DFT results

With PBEsol, we obtain for Mn4FePtCo4 in P4mm (remark: without LO-TO splitting) a highest-frequency Γ mode without LO–TO splitting of 313 cm-1.

Calculations on Mn2FeSn3 in Cmmm with HSE06 yield a magnetic moment per atom of 1.70 μB/atom.

With optB88-vdW, we obtain for V2NbGe6 in C222 a DOS near E_F (about ±0.2 eV) of 0.561 states/eV per atom.

With SevenNet-l3i5 (machine-learned potential), we obtain for Hg2Ga3AlIn2 in Immm an average volume per atom of 23.2 Å3/atom.

Calculations on AgInSe2 in P1 with MACE-MPA-0 (machine-learned potential) yield an E_f of -0.40 eV per atom. In the lab, AgInSe2 (I-42d) shows a formation enthalpy of -241.8 kJ/mol.

With PBEsol, we obtain for Ag3Cu2NiIn2 in R3m (at 5 GPa) a DOS near E_F (about ±0.2 eV) of 0.296 states/eV per atom.

With r2SCAN, we obtain for CdSn3S4 in Pm-3m a VRH Poisson's ratio of 0.287, an isotropic aggregate V_P of 4.466 km s⁻¹, a transverse sound velocity v_t of the polycrystalline aggregate of 2.442 km s⁻¹ and a Debye temperature (elastic) of 283.8 K.

Calculations on Bi3In2Sb in P-6m2 (-1.5% strain applied along the [0001] axis) with PBEsol (remark: doubtful: the k-mesh, or the interpolation on it, may be too coarse) yield an average volume per atom of 28.8 Å3/atom.

Calculations on CoAuS2 in R-3m with LDA yield an E_f of -0.52 eV per atom.

With HISS+SOC, we obtain for IrPtNi2Al4 in R-3m a DOS near E_F (about ±0.2 eV) of 0.280 states/eV per atom.

With PBEsol, we obtain for Sn2Rb2O3 in R-3m (strained +1.2% in shear between [1-100] and [0001]) (remark: without LO-TO splitting) a highest-frequency Γ mode without LO–TO splitting of 674 cm-1.

With PET-OMAD-S (machine-learned potential), we obtain for In8N3As4Bi in P3m1 (remark: without LO-TO splitting) a highest-frequency Γ mode without LO–TO splitting of 503 cm-1.

Calculations on CH3BCl5NSi in P2_1/m with PBEsol+D3(BJ) yield a hole effective mass (harmonic mean over directions) of 3.035 m_e.

With PBEsol, we obtain for ZnAuAgSiTe4 in I-4 an elastic constant C44 of 25.05 GPa, a VRH Poisson's ratio of 0.354, an isotropic aggregate V_P of 3.422 km s⁻¹, a transverse sound velocity v_t of the polycrystalline aggregate of 1.625 km s⁻¹ and a Debye temperature (elastic) of 177.3 K.

Calculations on C6H10S2 in P2_1/c ((001) biaxial strain, ε = +0.75%) with rVV10 yield a hole effective mass (harmonic mean over directions) of 1.411 m_e, a strain energy per atom of 0.055 meV per atom and an average in-plane stress (tensile positive) of 0.118 GPa.

With PBEsol, we obtain for Sc2GaN3 in Amm2 an average volume per atom of 12.5 Å3/atom.

With TPSS, we obtain for Al3NiCoRu in P-3m1 (P-3m1 chemical order, 100% hetero-pairs) (remark: doubtful: it includes the strain energy of another functional's geometry) a ΔE relative to the P3m1 configuration of -1.527 meV per atom.

With rVV10, we obtain for C4H9NO4Se in Pc ((001) biaxial strain, ε = -0.8%) (remark: doubtful) an electron effective mass of 1.93 m_e.

Calculations on Al4Ag3LiBa2 in P-4m2 with PET-OMat-S (machine-learned potential) yield an incompressibility of 44 GPa.

With PBEsol, we obtain for CrLiS2 in C2/m (at a pressure of 6 GPa) an average volume per atom of 13.8 Å3/atom. Measurements on CrLiS2 (P-3m1) at ambient pressure find a volume of 15.57 Å³/atom (diffraction).

With OFR2, we obtain for Sr5Pt2Sn in I4/mcm a DOS near E_F (about ±0.4 eV) of 0.566 states/eV per atom.

Calculations on Cu2InRh in Pmm2 with HSE06 yield a Debye temperature (elastic) of 294.0 K.

With HSE06, we obtain for MgSn2O3 in Pmn2_1 ((001) biaxial strain, ε = +2%) a calculated minimum vertical band gap of 2.256 eV, a hole effective mass (harmonic mean over directions) of 0.604 m_e and a median of the optical transition energies of 4.987 eV.

With PBEsol, we obtain for Sn2Cu2Rb3Cs in Pm ((010) biaxial strain, ε = +0.5%) a DOS near E_F (about ±0.2 eV) of 0.708 states/eV per atom, a strain energy per atom of 0.117 meV per atom and an average in-plane stress (tensile positive) of 0.134 GPa.

With r2SCAN, we obtain for Y4GeBiSe2 in Imma a longest Se bond length in the first coordination shell of 3.077 Å.

With LDA, we obtain for Au4Mo in I4/m (remark: doubtful: it includes the strain energy of another functional's geometry) an E_f of 0.28 eV per atom.

With PET-OMat-S+D3(BJ) (machine-learned potential), we obtain for C16H22O8 in P-1 (at a pressure of 3 GPa) a lowest ω_opt(Γ) (< 0 if imaginary) of 78.24 cm-1.

With PET-MAD-S 1.6 (machine-learned potential), we obtain for KLi2ICl2 in I-42m a lowest ω_opt(Γ) (< 0 if imaginary) of 38.17 cm-1.

Calculations on Pd9Fe2Hf in P4/mmm ((110) biaxial strain, ε = +1%) with mTASK yield a calculated E_g of 0.00 eV.

Calculations on WOBr4 in I4 (-1.5% biaxial strain in the (001) plane) with r2SCAN+rVV10 yield a hole effective mass (harmonic mean over directions) of 0.773 m_e, a strain energy per atom of 1.446 meV per atom and an average in-plane stress (tensile positive) of -0.525 GPa.

Calculations on Cu8Cd in I4/mmm with HSE06 yield an E_f of 0.02 eV per atom.

With HSE06+D3(BJ), we obtain for C2H6Br2SSe in P2_1/c (at a pressure of 1 GPa) a calculated minimum vertical band gap of 3.399 eV.